Calculated properties

We ran DFT-r2SCAN on H2HgSiO4 in Pmc21 and found that its cell length a is 2.865 Å, its lattice parameter b is 4.748 Å, its unit-cell parameter c is 10.63 Å, its theoretical density is 6.766 g cm⁻³ and its mean NN distance is 1.414 Å. When cubic double perovskite Sr2CrReO6 is calculated with DFT-PBEsol (remark: doubtful), the cell length a is 7.713 Å, the theoretical density is 7.374 g cm⁻³ and the mean NN distance is 2.080 Å. Measurements on it find a = 7.815 Å (powder, X-ray diffraction). When TaMoSe2Te2 in P3m1, no. 156 (+2.4% biaxial strain in the (0001) plane) is calculated with rev-vdW-DF2, the cell length a is 3.573 Å, the unit-cell parameter c is 13.36 Å, the theoretical density is 7.754 g cm⁻³, the mean NN distance is 2.660 Å, the shortest bond length from Te to its first coordination sphere is 2.751 Å and the maximum first-shell Te–neighbour separation r_max is 2.808 Å. When barium titanium tin oxide (Ba2TiSnO6) in Amm2, no. 38 (+1% uniaxial strain along [001]) is calculated with DFT-r2SCAN, the cell length a is 8.058 Å, the lattice parameter b is 5.795 Å, the unit-cell parameter c is 5.878 Å, the theoretical density is 6.501 g cm⁻³, the mean NN distance is 2.131 Å and the shortest bond length from Ba to its first coordination sphere is 2.822 Å. We ran DFT-r2SCAN on ZrTi3O8 in P-4m2 (-2.4% biaxial strain in the (110) plane) and found that its cell length a is 3.850 Å, its unit-cell parameter c is 9.656 Å, its theoretical density is 4.215 g cm⁻³, its mean NN distance is 1.959 Å, its shortest bond length from Ti to its first coordination sphere is 1.944 Å and its maximum first-shell Ti–neighbour separation r_max is 1.971 Å. We ran PBE+U on potassium manganese nickel oxide (K14MnNiO9) in P3, no. 143 and found that its cell length a is 7.549 Å and its unit-cell parameter c is 10.72 Å. When ordered CoW0.5Mo0.5O4 in P2, no. 3 (-1.2% uniaxial strain along [100]) is calculated with DFT-PBE, the cell length a is 4.592 Å, the lattice parameter b is 5.745 Å, the unit-cell parameter c is 4.968 Å, the theoretical density is 6.660 g cm⁻³, the mean NN distance is 1.891 Å and the shortest bond length from Mo to its first coordination sphere is 1.802 Å. We ran DFT-PBEsol on HfGe2SiO8 in Pmmm, no. 47 and found that its cell length a is 2.914 Å, its lattice parameter b is 6.381 Å, its unit-cell parameter c is 6.389 Å, its theoretical density is 6.707 g cm⁻³, its mean NN distance is 1.875 Å and its shortest bond length from O to its first coordination sphere is 1.834 Å. When AuIn3 in I4/mmm is calculated with DFT-PBEsol, the cell length a is 4.457 Å, the theoretical density is 10.00 g cm⁻³ and the mean NN distance is 3.151 Å. We ran DFT-PBE on the Tb-Cr-Fe-Rh compound Tb2Cr2Fe9Rh6 in R-3m, no. 166 and found that its cell length a is 8.541 Å and its unit-cell parameter c is 13.07 Å. When Sr2RhO2S2 in Imm2 (+2% biaxial strain in the (001) plane) is calculated with DFT-PBE, the cell length a is 4.099 Å, the lattice parameter b is 4.632 Å, the unit-cell parameter c is 14.16 Å, the theoretical density is 4.623 g cm⁻³, the mean NN distance is 2.292 Å and the shortest bond length from Sr to its first coordination sphere is 2.372 Å. When ordered LiZn0.25Cd0.75As in P-43m, no. 215 is calculated with DFT-PBE, the cell length a is 6.248 Å, the theoretical density is 4.969 g cm⁻³, the mean NN distance is 2.672 Å, the shortest bond length from Zn to its first coordination sphere is 2.603 Å and the maximum first-shell Zn–neighbour separation r_max is 2.603 Å.